Computed values

PBE run on theta-Ga2Cu (space group P4/mmm, #123) finished: volume = 17 A^3/atom [experiment: volume 15.59 Å³/atom (diffraction)]
vdW-DF-C09 run on orthorhombic WMoO6 (space group Pmc21, #26), (001) plane strained biaxially by +0.5% finished: calculated direct band gap = 2.300 eV
PET-MAD-S 1.6 (machine-learned potential) run on orthorhombic PtGe2 (space group Pnnm, #58), (001) plane strained biaxially by -1% finished: E_strained − E_unstrained = 1.555 meV atom⁻¹, average in-plane normal stress (+ tensile, − compressive) = -1.227 GPa
PBEsol run on hexagonal YNi4B (space group P6/mmm, #191) finished: DOS near E_F (about ±0.4 eV) = 0.587 states/eV per atom
SevenNet-0 (machine-learned potential) run on trigonal In2BAs3 (space group P3m1, #156) finished: volume = 24 A^3/atom
TPSS run on rhombohedral WTi4C5 (space group R-3m, #166), ε_[0001] = +3.6%, uniaxial finished: DOS near E_F (about ±0.2 eV) = 0.213 states/eV per atom
SevenNet-0 (machine-learned potential) run on orthorhombic SiGeO4 (space group Pnc2, #30) finished: ΔE_f = -2.1 eV per atom
PBE run on orthorhombic TaTi3Si2Ge2 (space group Pmmm, #47), +4.5% strain along [010], no Poisson relaxation finished: DOS near E_F (about ±0.2 eV) = 0.650 states/eV per atom, E_strained − E_unstrained = 14.64 meV atom⁻¹, uniaxial stress (+ tensile, − compressive) = 6.538 GPa
PBE run on rhombohedral ZrTa4C5 (space group R-3m, #166), (0001) in-plane biaxial strain of -3%, no out-of-plane cell relaxation finished: mean distance to the closest neighbouring atom = 2.204 Å, distance from zirconium to the closest atom in its first coordination shell = 2.276 Å, maximum distance from Zr to its first-shell neighbors = 2.276 Å
PBEsol run on matlockite (PbFCl) finished: lowest Γ-point phonon frequency excluding acoustic modes (imaginary reported as negative) = 43.63 1/cm
PBE run on rhombohedral BaTiO3 (space group R3m, #160), ε_[0001] = -2%, uniaxial finished: calculated direct band gap = 2.853 eV [experiment: unstrained BaTiO3 (tetragonal, P4mm): smallest direct gap 3.13 eV (single crystal, 298 K, from k^2 extrapolation, optical absorption edge)]
PW91 run on NbAs (space group P63mc) finished: average band velocity magnitude at E_F = 1.978 10⁵ m/s